Simulation summary

MgIn2 (R32) by DFT-PBEsol => E_f -0.06 eV atom⁻¹
Ca2AsPS6 (No. 146) by rev-vdW-DF2 => lowest Γ-point phonon frequency excluding acoustic modes (imaginary reported as negative) 42.87 1/cm
intermetallic Sc2PdAl3 (No. 166) by r2SCAN+D3(BJ) => volume per atom 17.2 Å³ per atom
Sr2Fe2OS2Cl2 (No. 139), -1% uniaxial strain along [001] by r2SCAN+SOC => electronic density of states near the Fermi level (within about 0.2 eV) 0.341 states/eV per atom, highest spin moment of any atom 3.572 μB, maximum absolute local orbital moment 0.039 μB
A15 V3Sn, +0.5% biaxial strain in the (001) plane by r2SCAN+SOC => volume per atom 15.1 Å³ per atom [experimental value: unstrained V3Sn (Pm-3n): volume = 15.23 Å³/atom (diffraction)]
Ag2Rh3Zn (P4/mmm) by DFT-r2SCAN (remark: without LO-TO splitting) => highest optical phonon frequency at Γ 234 1/cm
strontium hafnium phosphide SrHfP2 (No. 166) by DFT-PBEsol => product of resistivity and electron mean free path, averaged over directions 46.80 10⁻¹⁶ Ω m², resistivity–mean free path product in the basal plane 42.45 10⁻¹⁶ Ω m², c-axis resistivity–mean free path product 58.87 10⁻¹⁶ Ω m², ν (Hill average) 0.235, longitudinal wave speed cL in a polycrystal 4.993 km s⁻¹, shear sound speed (polycrystalline) 2.939 km s⁻¹
TaTi2S5Se (No. 156) by BEEF-vdW (remark: doubtful: it relaxed to a cell whose proportions differ from the given one's by over 8%) => E_f -1.13 eV atom⁻¹
LaPtAsO6 (No. 149) by DFT-PBEsol => E_f -1.83 eV atom⁻¹
WAs2 (P6422) by GW (G₀W₀@PBEsol) => electronic density of states near the Fermi level (within about 0.2 eV) 0.482 states/eV per atom
zinc aluminum selenide ZnAl2Se4 (No. 121), +2% biaxial strain in the (110) plane, other dimensions held by PET-MAD-S 1.6+D3(BJ) (machine-learned potential) => lowest Γ-point phonon frequency excluding acoustic modes (imaginary reported as negative) 91.94 1/cm
tetragonal PtS, +0.75% shear strain between [110] and [001] by DFT-r2SCAN (remark: without LO-TO splitting) => highest optical phonon frequency at Γ 472 1/cm
V2S3Se (Pm) by r2SCAN+rVV10 (remark: without LO-TO splitting) => highest optical phonon frequency at Γ 402 1/cm
titanium oxide Ti6O (No. 162), +1% uniaxial strain along [11-20] by GFN1-xTB (tight binding) (remark: without LO-TO splitting) => highest optical phonon frequency at Γ 315 1/cm
ordered AlAs0.5Sb0.5 (No. 160) by MACE-MPA-0 (machine-learned potential) => elastic constant C44 24.63 GPa, ν (Hill average) 0.301, Vickers hardness (empirical model) 4.190 GPa, longitudinal wave speed cL in a polycrystal 4.970 km s⁻¹, shear sound speed (polycrystalline) 2.651 km s⁻¹, Debye characteristic temperature from elastic data 296.3 K
intermetallic Pd2Cu3In (No. 189), on the lattice of Au2Cu3In by DFT-PBEsol => c-axis resistivity–mean free path product 11.20 10⁻¹⁶ Ω m²
BaSr3Pd (I4mm) by r2SCAN+D3(BJ)-ATM => volume per atom 46.9 Å³ per atom
intermetallic YAuInAl4 (No. 123) by DFT-r2SCAN => E_f -0.35 eV atom⁻¹
scandium niobium carbide ScNbC2 (No. 166) by DFT-r2SCAN => electrical resistivity at 300 K 26.0 micro-ohm cm
ordered Zr0.75Ti0.25O2 (No. 215), +1.6% biaxial strain in the (001) plane, other dimensions held by SevenNet-l3i5 (machine-learned potential) => energy difference ΔE with respect to the unstrained lattice 8.134 meV atom⁻¹, average in-plane stress (σxx + σyy)/2 (tensile > 0) 6.967 GPa
GeBiTe3 (R-3) by r2SCAN+D3(BJ) => volume per atom 33.9 Å³ per atom
BeZn5SSe5 (No. 6), at 1.5 GPa by DFT-r2SCAN => cell length a 6.731 Å, lattice constant b 3.889 Å, c-axis lattice parameter 9.540 Å, density ρ 5.072 g cm⁻³, average nearest-neighbour interatomic distance 2.332 Å, shortest Be–neighbor distance in the first coordination shell 2.151 Å
Ba2OsBiO6 (R-3) by DFT-HSE06 (remark: not the ground state) => volume per atom 15.3 Å³ per atom
K2MgGeSe2S2 (No. 5) by DFT-r2SCAN => effective mass of electrons 0.66 m_0